formula, symmetry, system, method, remark, result, experimental value
MnCoGe, I4mm, -, WC, -, density of states within about 0.2 eV of the Fermi energy 0.754 states/eV per atom; average Fermi velocity 2.735 10⁵ m/s; spin polarization ratio near the Fermi energy -17.17 %; maximum spin magnetic moment on a single atom 2.119 μB, "MnCoGe (hexagonal Ni2In-type, P63/mmc): ordered moment 2.4 μB (for Mn, NMR)"
ordered AgIn0.5Ga0.5O2, #149, -, mBJ, doubtful, directionally averaged hole effective mass (harmonic mean) 1.354 m₀, -
MgPtGa, #187, -, RPA@r²SCAN, -, ΔE (vs. I4mm phase) -25.93 meV atom⁻¹, -
SiH4, C2/c, at 6 GPa, HSE06+D3, doubtful: two programs disagree under rev-vdW-DF2, unit-cell edge length b 3.754 Å; c-axis length 6.993 Å; volume change -38.32 %, -
CoCl2, -, 2D sheet, DFT-PBEsol, -, total magnetic moment per atom 1.00 μB per atom, -
AgCu2Br4, #111, at a pressure of 1 GPa, DFT-PBEsol, -, 589 nm reflectivity 8.165 %; refractive index n (λ = 589 nm) 1.788; extinction coefficient at 589 nm 0.124; refractive index n (λ = 193 nm) 2.432; extinction coefficient at 193 nm 0.896, -
RuSbP, #31, -, DFT-PBEsol, -, lowest zone-center optical phonon frequency (negative if imaginary) 94.37 cm-1, -
Ca2ScO3F, #129, -, DFT-r2SCAN, -, directionally averaged hole effective mass (harmonic mean) 1.701 m₀, -
ScCo2Sn, #221, -, PBEsol+DMFT, -, largest lasting magnetic moment of any d shell in the paramagnetic regime 0.389 μB; highest instantaneous on-site magnetic moment of the d electrons 1.405 μB; quasiparticle mass enhancement 1.714, -
Sc2TiCu, #123, uniaxial strain ε = -1.5% along [001], rSCAN, -, density of states within about 0.2 eV of the Fermi energy 1.165 states/eV per atom; average Fermi velocity 2.395 10⁵ m/s, -
Au3In2, R-3m, -, DFT-HSE06, doubtful: it includes the strain energy of another functional's geometry, ΔE (vs. P-3m1 phase) 127.7 meV atom⁻¹, -
WTi3O8, #71, under biaxial strain of -1.2% in the (001) plane, DFT-PBEsol, doubtful, "total energy per atom referenced to zero strain 6.249 meV atom⁻¹; average in-plane normal stress (+ tensile, − compressive) -7.414 GPa", -
Al2B2N3P, R3m, -, r²SCAN+rVV10, -, formation energy -0.75 eV/atom, -
SrPdH6, #166, -, DFT-PBEsol, -, C13 22.50 GPa; C33 62.73 GPa; C44 25.12 GPa; optical transition energy (median) 4.393 eV; Hill-averaged Poisson ratio 0.227; longitudinal wave speed c_L in a polycrystal 4.131 km s⁻¹, -
TiRu3CN3, #156, -, MACE-MPA-0 (machine-learned potential), -, lowest zone-center optical phonon frequency (negative if imaginary) -84.78 cm-1, -
CoCu3, #221, -, PET-OMat-S (machine-learned potential), -, K_0 150 GPa, -
ordered GeS0.5Se0.5, #31, -, GW (G₀W₀@PBE), -, computed band gap 1.31 eV, "GeS0.5Se0.5 (alloy, Pnma): band gap 1.28 eV (optical absorption)"
L10 FePt, -, -, DFT (LDA), doubtful: it includes the strain energy of another functional's geometry, formation energy -0.13 eV/atom, formation enthalpy -45.9 kJ/mol (give or take 0.02)
Sr2Ni4Si3, #119, lattice fixed to that of Sr2Pt4Si3, DFT-r2SCAN, -, total magnetic moment per atom 0.12 μB per atom, -
Bi3Sb2Se, Immm, -, DFT-HSE06, -, formation energy -0.01 eV/atom, -
LaYAl2, #38, -, RPA@r²SCAN, doubtful: it includes the strain energy of another functional's geometry, formation energy -0.42 eV/atom, -
Sc2TaCo, #44, -, DFT-PBEsol, -, density of states within about 0.2 eV of the Fermi energy 0.926 states/eV per atom; average Fermi velocity 2.541 10⁵ m/s; Voigt–Reuss–Hill shear modulus 56.27 GPa; Young's modulus (Voigt–Reuss–Hill average) 143.0 GPa; Hill-averaged Poisson ratio 0.271; longitudinal wave speed c_L in a polycrystal 4.797 km s⁻¹, -
ordered Hf0.5Ti0.5Tl2Al3, #38, -, rMS-RPBEl, doubtful: it includes the strain energy of another functional's geometry, total energy with respect to the I-42m-ordered phase -0.728 meV atom⁻¹, -
Fe3Co3Ni, I4mm, -, EAM (force field), -, average volume per atom 11.3 Å3/atom, -